B3PAsSb (space group Cm)
functional: DFT-LDA
computed smallest direct gap: 1.077 eV

ordered In0.5Al0.5As (space group P3m1)
functional: GW (G0W0 from r2SCAN)
computed smallest direct gap: 1.480 eV

In2GeS (space group I-42d)
functional: sX-LDA
computed smallest direct gap: 0.190 eV

SrO3 (100) (space group Aea2), 17.6 Å slab
functional: hybrid DFT (HSE06)
computed smallest direct gap: 4.442 eV

Ca2Ni3O8 (110) (space group C2/m), 15.0 Å slab
functional: hybrid DFT (HSE06)
computed smallest direct gap: 2.073 eV

ordered In0.4Al0.6As (010) (space group Cm), 8.3 Å slab
functional: hybrid DFT (HSE06)
computed smallest direct gap: 2.026 eV

Na2PdCl6 (space group R-3)
functional: DFT-LDA
computed smallest direct gap: 1.611 eV

ordered GaAs0.5Sb0.5 (100) (space group P21), 7.6 Å slab
functional: DFT (r2SCAN)
computed smallest direct gap: 0.438 eV
lab value: bulk GaAs0.5Sb0.5 (alloy, F-43m): band gap = 0.81 eV

Rb2KAt3 (11-20) (space group P-3m1), 10.4 Å slab
functional: hybrid DFT (HSE06)
computed smallest direct gap: 3.655 eV

Li4CuNBr2 (100) (space group Immm), 9.1 Å slab
functional: hybrid DFT (HSE06)
computed smallest direct gap: 0.769 eV

SrCF (space group C2/m), (010) surface, 4.1 Å film
functional: DFT (r2SCAN)
computed smallest direct gap: 3.954 eV

K2Ti2O5 (space group C2/m)
functional: DFT (PBEsol)
computed smallest direct gap: 3.336 eV

Pb3SSeTe (100) (space group C2/m), 6.5 Å slab
functional: hybrid DFT (HSE06)
computed smallest direct gap: 0.817 eV

MgZn4Se4Te (space group Cm), (010) surface, 6.1 Å film
functional: hybrid DFT (HSE06)
computed smallest direct gap: 2.956 eV

cristobalite SiO2 (101) (space group P41212), 12.3 Å slab
functional: HISS
computed smallest direct gap: 8.642 eV
lab value: bulk SiO2 (P42/mnm): optical gap = 8.75 eV (single crystal, 290 K, optical absorption threshold)

HgGa4As4S (space group R3m), (11-20) surface, 6.0 Å film
functional: hybrid DFT (HSE06)
computed smallest direct gap: 1.457 eV

InGaPSb (space group Pmm2)
functional: hybrid DFT (HSE06)
computed smallest direct gap: 0.627 eV

AgAlSe2 (11-20) (space group R-3m), 7.4 Å slab
functional: DFT-LDA
computed smallest direct gap: 2.079 eV
lab value: bulk AgAlSe2 (I-42d): band gap = 2.55 eV

KBaSb (space group F-43m), (110) surface, 17.3 Å film
functional: HISS
computed smallest direct gap: 1.603 eV

Na5InO4 (010) (space group Pmmn), 11.4 Å slab
functional: HISS
computed smallest direct gap: 3.323 eV

MgSbSe2Br, slab model of the (110) surface, approximately 11 Å thick, indexed in the ordered unit cell, with I on the outermost Br sites
functional: mBEEF
computed smallest direct gap: 1.956 eV

ZnBi2O4 (010) (space group C2/m), 3.4 Å slab
functional: DFT (r2SCAN)
computed smallest direct gap: 2.379 eV

RhNbO4 (space group I41md)
functional: mBEEF
computed smallest direct gap: 1.416 eV

Li2TiN2 (11-20) (space group P-3m1), 7.6 Å slab
functional: HSE12s
computed smallest direct gap: 2.245 eV